Within GGA-PBE, TiGaSb (space group Fdd2, no. 43) is found to have a lattice constant a of 5.354 Å, a lattice constant b of 9.311 Å, a lattice constant c of 9.057 Å, a density of 7.043 g/cm³, a mean distance to the nearest neighbour of 2.766 Å and a shortest distance between two atoms of 2.754 Å.

A Sc_Sn center (site 1 of 4) in ordered Sn0.5Ge0.5 (space group P3m1, no. 156) (dopant: Sc, 6.25%) was studied in r²SCAN, where its lattice constant a equals 4.315 Å, its lattice constant c equals 14.36 Å, its mean distance from the doped site to its 4 nearest neighbours equals 2.645 Å and its change in volume per atom equals 0.182 %.

Within GGA-PBEsol, B substituting for Si (next to 1 Ge and 3 Si) in GeSi3 (space group P-6m2) (1 in 24) is found to have a lattice constant a of 3.829 Å, a lattice constant c of 12.70 Å, a mean distance from the doped site to its 4 nearest neighbours of 2.110 Å and a change in volume per atom of -2.879 %.

Within GGA-PBEsol, CoTa3S6 (space group P6322) is found to have a lattice constant a of 5.670 Å, a lattice constant c of 11.49 Å, a density of 8.244 g/cm³, a mean distance to the nearest neighbour of 2.335 Å and a mean distance from Ta to its 6 nearest neighbours of 2.461 Å. Measurements on it find a = 5.74, c = 11.932 Å (ordered 2s-NbS2 superstructure, X-ray powder diffraction).

Within GGA-PBEsol, a Se_C center (site 1 of 3) in ZrTa5C6 (space group P-3m1, no. 164) (1 out of 24) is found to have a lattice constant a of 3.188 Å, a lattice constant c of 15.67 Å, a mean distance from the doped site to its 6 nearest neighbours of 2.500 Å and a change in volume per atom of 2.433 %.

Within GGA-PBE, H3AlS3 (space group P212121, no. 19) is found to have a lattice constant a of 6.554 Å, a lattice constant b of 6.559 Å and a lattice constant c of 9.360 Å.

Within GGA-PBEsol, a Zn_Cu center (site 1 of 2) in famatinite-type Cu3AsSe4 (1 out of 12) is found to have a lattice constant a of 5.563 Å, a lattice constant c of 11.02 Å, a mean distance from the doped site to its 4 nearest neighbours of 2.441 Å and a change in volume per atom of 1.146 %.

Within r²SCAN, ordered Ge0.25Si0.75O2 (space group Cmmm, no. 65) is found to have a lattice constant a of 5.970 Å, a lattice constant b of 6.020 Å and a lattice constant c of 5.454 Å.

Within PBE+D3(BJ), Br substituting for S (next to 3 Zr) in ZrTiS4 (space group P-3m1) (1 in 16) is found to have a lattice constant a of 3.498 Å, a lattice constant c of 11.38 Å, a mean distance from the doped site to its 3 nearest neighbours of 2.743 Å and a change in volume per atom of 1.050 %.

Within GGA-PBEsol, spinel ZnCo2S4 is found to have a lattice constant a of 9.485 Å.

rhombohedral Ba2BiTaO6 was studied in GGA-PBEsol, where its lattice constant a equals 6.074 Å and its lattice constant c equals 14.60 Å.

Pb3S2Se (space group I4/mmm) was studied in GGA-PBEsol, where its lattice constant a equals 4.221 Å, its lattice constant c equals 17.89 Å, its density equals 7.966 g/cm³, its mean distance to the nearest neighbour equals 2.944 Å and its shortest distance between two atoms equals 2.925 Å.

N substituting for O in Bi2O2Se (space group I4/mmm) (1 in 10) was studied in GGA-PBEsol, where its lattice constant a equals 3.884 Å, its lattice constant c equals 12.18 Å, its mean distance from the doped site to its 4 nearest neighbours equals 2.255 Å and its change in volume per atom equals 0.556 %.

Within r²SCAN, SrZn2P2 (space group C2/m) is found to have a lattice constant a of 7.064 Å, a lattice constant b of 4.079 Å, a lattice constant c of 7.105 Å, a density of 4.547 g/cm³, a mean distance to the nearest neighbour of 2.572 Å and a mean distance from Sr to its 6 nearest neighbours of 3.064 Å.

Within GGA-PBE, vanadium substituting for Ti in ordered Hf0.5Ti0.5H2 (space group R-3m, no. 166) (1 out of 4) is found to have a lattice constant a of 3.276 Å, a lattice constant c of 15.38 Å, a mean distance from the doped site to its 8 nearest neighbours of 1.903 Å and a change in volume per atom of -1.497 %.

LaMnSi (space group P4/nmm, no. 129) was studied in GGA-PBE, where its lattice constant a equals 4.011 Å, its lattice constant c equals 7.810 Å, its density equals 5.867 g/cm³, its mean distance to the nearest neighbour equals 2.630 Å and its shortest distance between two atoms equals 2.417 Å. As measured, it has a = 4.181 Å.

Within GGA-PBEsol, PtAl4 (space group I4/m, no. 87) is found to have a lattice constant a of 6.202 Å, a lattice constant c of 3.957 Å, a density of 6.611 g/cm³, a mean distance to the nearest neighbour of 2.731 Å and a shortest distance between two atoms of 2.731 Å.

Within PBE+D3(BJ), an As_Se center (next to 3 Ta) in TaMoSe4 (space group P-6m2, no. 187) (1 out of 16) is found to have a lattice constant a of 3.364 Å, a lattice constant c of 12.27 Å, a mean distance from the doped site to its 3 nearest neighbours of 2.577 Å and a change in volume per atom of -1.421 %.

VWGe2Si2 (space group P4/mmm, no. 123) was studied in r²SCAN, where its lattice constant a equals 3.233 Å, its lattice constant c equals 7.959 Å, its density equals 8.709 g/cm³, its mean distance to the nearest neighbour equals 2.560 Å and its shortest distance between two atoms equals 2.451 Å.

A Zn_Ga center (site 2 of 3) in ordered PtAl0.25Ga1.75 (space group P-43m, no. 215) (1 out of 28) was studied in r²SCAN, where its lattice constant a equals 5.929 Å, its mean distance from the doped site to its 4 nearest neighbours equals 2.617 Å and its change in volume per atom equals -0.018 %.

Within GGA-PBE, MnBi (space group P63/mmc) is found to have a lattice constant a of 4.303 Å, a lattice constant c of 5.738 Å, a density of 9.526 g/cm³, a mean distance to the nearest neighbour of 2.869 Å and a shortest distance between two atoms of 2.869 Å. As measured, it has a = 4.3, c = 6.112 Å (NiAs type) and a density of 9040 kg/m³ (NiAs type).

Within r²SCAN, Ga5AlAs6 (space group Pm, no. 6) is found to have a lattice constant a of 6.943 Å, a lattice constant b of 4.012 Å and a lattice constant c of 9.818 Å.

A sheet of Ge2RhVTe6 was studied in GGA-PBE, where its lattice constant a equals 6.882 Å, its mean distance to the nearest neighbour equals 2.617 Å, its height between the outermost atoms equals 3.426 Å and its mean distance from Ge to its 4 nearest neighbours equals 2.582 Å.

CoNiCu2 (space group P4mm, no. 99) (biaxially strained by -3.6% in the (001) plane) was studied in DFT-LDA, where its lattice constant a equals 2.359 Å and its lattice constant c equals 7.299 Å.

CoFe (space group C2/m, no. 12) was studied in GGA-PBE, where its lattice constant a equals 8.980 Å, its lattice constant b equals 2.829 Å, its lattice constant c equals 5.745 Å, its density equals 8.276 g/cm³, its mean distance to the nearest neighbour equals 2.448 Å and its β of the conventional cell equals 108.8 °. Measurements on CoFe (phase not stated) find a density of 8.3 g/cm³ (Permendur, nominal 50% Co).

HfZr2CN2 (space group P-3m1, no. 164) was studied in GGA-PBEsol, where its lattice constant a equals 3.240 Å and its lattice constant c equals 7.918 Å.

Within GGA-PBEsol, ZnSiN2 (space group R3m, no. 160) is found to have a lattice constant a of 3.055 Å and a lattice constant c of 15.48 Å.

fluorite-type MgF2 (space group Fm-3m) was studied in GGA-PBEsol, where its lattice constant a equals 4.930 Å, its density equals 3.453 g/cm³, its mean distance to the nearest neighbour equals 2.135 Å and its mean distance from Mg to its 8 nearest neighbours equals 2.135 Å. In experiments on MgF2 (sellaite, P42/mnm), the density is 3.148 g/cm³.

A Sn_As center (site 4 of 4) in ordered In0.25Al0.75As (space group R3m, no. 160) (dopant: Sn, 6.25%) was studied in GGA-PBE, where its lattice constant a equals 4.129 Å, its lattice constant c equals 41.12 Å, its mean distance from the doped site to its 4 nearest neighbours equals 2.702 Å and its change in volume per atom equals 1.355 %.

Within GGA-PBEsol, a Pt_Cu center in stannite Cu2ZnSnSe4 (dopant: Pt, 12.5%) is found to have a lattice constant a of 5.665 Å, a lattice constant c of 11.43 Å, a mean distance from the doped site to its 4 nearest neighbours of 2.446 Å and a change in volume per atom of 0.921 %.

Within PBE+D3(BJ), a Mo_As center in VAsO5 (space group Pmn21, no. 31) (1 out of 4) is found to have a lattice constant a of 3.579 Å, a lattice constant b of 4.361 Å, a lattice constant c of 11.50 Å, a mean distance from the doped site to its 5 nearest neighbours of 1.910 Å and a change in volume per atom of -2.422 %.

Within GGA-PBEsol, AlCu (space group R-3m, no. 166) is found to have a lattice constant a of 2.743 Å, a lattice constant c of 12.19 Å, a density of 5.679 g/cm³, a mean distance to the nearest neighbour of 2.576 Å and a shortest distance between two atoms of 2.576 Å. In experiments on AlCu (η, C2/m), the density is 5.31 g/cm³.